HSE06@PBE run on SnGeSi2O8 (#71) finished: calculated direct band gap = 4.408 eV
DFT (PBE) run on MoS2, freestanding sheet finished: calculated direct band gap = 1.686 eV
HSE06@PBE run on InGaN2 (#186), pressurized to 4 GPa finished: calculated direct band gap = 1.394 eV; vs observed: In0.5Ga0.5N (alloy, wurtzite, P63mc): band gap 1.75 eV (film, 295 K, optical absorption)
PBEsol+D3(BJ) run on Si3Ge3N8 (#6), -1.5% biaxial strain parallel to (001) finished: calculated direct band gap = 3.403 eV
WC run on CdSeMoO6, freestanding sheet finished: calculated direct band gap = 3.020 eV
HSE06@PBE run on Zn3STe2 (#21) finished: calculated direct band gap = 2.000 eV
HSE06@PBE run on Sn3GeO8 (#65) finished: calculated direct band gap = 2.685 eV
GLLB-SC run on Ga2AlSb3 (#156) finished: calculated direct band gap = 0.646 eV
PBE+D3(BJ) run on Al2SeS (#160) finished: calculated direct band gap = 2.449 eV
PBEsol0 run on KAuS (#63), uniaxial strain ε = -1.6% along [001] finished: calculated direct band gap = 3.503 eV
r2SCAN meta-GGA run on Ba2ZrTiO6 (#225) finished: calculated direct band gap = 2.804 eV
GLLB-SC run on ScInGa2N4 (#6), uniaxial strain ε = +1.5% along [100] finished: calculated direct band gap = 2.517 eV
HSE06 hybrid DFT run on HfZrTi2O8 (#82) finished: calculated direct band gap = 4.912 eV
GW (G0W0 from PBE) run on ZrSiO4 (#216) finished: calculated direct band gap = 7.005 eV
r2SCAN+D3(BJ) run on Sc2InN3 (#164), -2% biaxial strain parallel to (10-10) finished: calculated direct band gap = 1.786 eV
r2SCAN meta-GGA run on BaSrZr2O6 (#25) finished: calculated direct band gap = 4.115 eV
mBJ run on Pb2SrTi3O9 (#38), lattice fixed to that of Ba2SrTi3O9 finished: calculated direct band gap = 2.879 eV
HSE06 hybrid DFT run on GeGa2Sb2S7 (#156) finished: calculated direct band gap = 1.115 eV
r2SCAN meta-GGA run on CsLiZnF4 (P4/mmm) finished: calculated direct band gap = 5.977 eV
HSE06@PBE run on InGaAsP (#8), -3% biaxial strain parallel to (010) finished: calculated direct band gap = 0.853 eV
revTPSS run on YScIn2N4 (#10), uniaxial strain ε = -0.5% along [100] finished: calculated direct band gap = 2.148 eV
DFT (PBEsol) run on MgHg2ZnTe4 (#6), pressurized to 3 GPa finished: calculated direct band gap = 0.276 eV
PBE0@PBE run on Ge3Si (#160), -2.25% biaxial strain parallel to (0001), zero out-of-plane strain finished: calculated direct band gap = 1.949 eV
GW (G0W0 from PBE) run on cubic BaSnO3 finished: calculated direct band gap = 1.860 eV; vs observed: smallest direct gap 3.57 eV (cubic perovskite, single crystal, 300 K, STEM-EELS)
HSE03 run on ZrGe3O8 (Cmmm) finished: calculated direct band gap = 3.786 eV
r2SCAN meta-GGA run on ScGaN2 (#166), lattice fixed to that of ScInN2 finished: calculated direct band gap = 2.208 eV
PBE0@PBE run on LiNbO3-type MgSnO3, uniaxial strain ε = -3% along [0001] finished: calculated direct band gap = 4.827 eV
HSE06@PBE run on Mg2Sn3O8 (C2/m) finished: calculated direct band gap = 4.218 eV
HSE06@PBE run on SnGeSe2 (#26) finished: calculated direct band gap = 1.445 eV
rVV10 run on herzenbergite (SnS), -2.4% biaxial strain parallel to (100) finished: calculated direct band gap = 0.927 eV; vs observed: unstrained SnS (orthorhombic, Pnma): smallest direct gap 1.3 eV
rev-vdW-DF2 run on TaVO5 (#107), pressurized to 2 GPa (remark: doubtful: the gap is so narrow that the bands may be crossed or inverted) finished: calculated direct band gap = 0.139 eV
PBE0 run on WMoSe4 (#187), +3% biaxial strain parallel to (0001), zero out-of-plane strain finished: calculated direct band gap = 2.234 eV; vs observed: unstrained WMoSe4 (alloy, P63/mmc): smallest direct gap 1.56 eV (optical absorption at room temperature)